CaCl2 (Pnma) / CHGNet 0.3.0+D3(BJ) (machine-learned potential) (remark: doubtful: it relaxed to a cell whose proportions differ from the given one's by over 8%) / mean atomic volume 28.1 Å3/atom; vs experiment: CaCl2 (Pnnm): volume 28.09 Å³/atom (diffraction)
CaZnO2 (Pmmn) / DFT-r2SCAN / enthalpy of formation -2.36 eV/atom